PBEsol run on LuBiO4 (P21/c) finished: frequency of the lowest Γ-point optical mode (negative values denote imaginary frequencies) = 55.23 cm⁻¹
vdW-DF-cx run on Ca3Pt2In3 (P-62m), (10-10) surface, 12.7 Å film (remark: doubtful) finished: DOS near EF (about ±0.2 eV) = 0.544 states/eV per atom
HSE06 run on rhombohedral NbMo₇ (R3̄m), Sc-for-Nb substitution (Sc_Nb), 1/4 substitution finished: DOS near EF (about ±0.4 eV) = 0.398 states/eV per atom
r²SCAN run on tetragonal SrCa₄Mg (P4/mmm) finished: DOS near EF (about ±0.2 eV) = 1.039 states/eV per atom
vdW-DF2 run on ThCr2Si2-type NpCo₂Si₂, As-for-Si substitution (As_Si), 1/10 substitution (remark: not the ground state) finished: DOS near EF (about ±0.4 eV) = 1.232 states/eV per atom, spin polarization near EF = 48.28 %, net spin magnetic moment per cell = 19.25 Bohr magnetons, largest local spin magnetic moment μ_spin = 3.389 Bohr magnetons
r2SCAN+rVV10 run on cubic lead dichloride (Fm3̄m), neutral Pb interstitial (Pbᵢ), 24-atom host supercell, Pb-rich regime finished: energy of formation = 2.4 eV
HISS run on (110)-oriented tetragonal MnFe₂Ni surface (P4mm), 6.9-Å-thick slab (remark: doubtful) finished: WF = 4.2 eV
PBEsol run on MgZr3Pt2PdAl2 (Amm2), (010) surface, 18.6 Å film finished: DOS near EF (about ±0.2 eV) = 0.701 states/eV per atom
PBEsol run on (100)-oriented monoclinic TaNi₅ surface (C2/m), 3.8-Å-thick slab finished: surface formation energy = 2.8 J/m²
LDA run on Mg2PN3 (Cmc21), As substituting for P, 8.33% As finished: calculated widest gap in the density of states around EF = 3.496 eV, calculated electronic gap between occupied and empty levels = 3.496 eV; vs measured: undoped Mg2PN3 (Cmc21): band gap 5.3 eV (powder, N K-edge X-ray emission and absorption spectroscopy)
vdW-DF2 run on monoclinic K₂Cu₂GeS₄ (P2/c) finished: calculated widest gap in the density of states around EF = 1.432 eV, calculated electronic gap between occupied and empty levels = 1.432 eV; vs measured: K2Cu2GeS4 (monoclinic): band gap 2.3 eV (single crystal)
PBEsol run on orthorhombic Cd₃Mg₂S₄Se (Imm2) finished: formation enthalpy = -0.9 eV atom⁻¹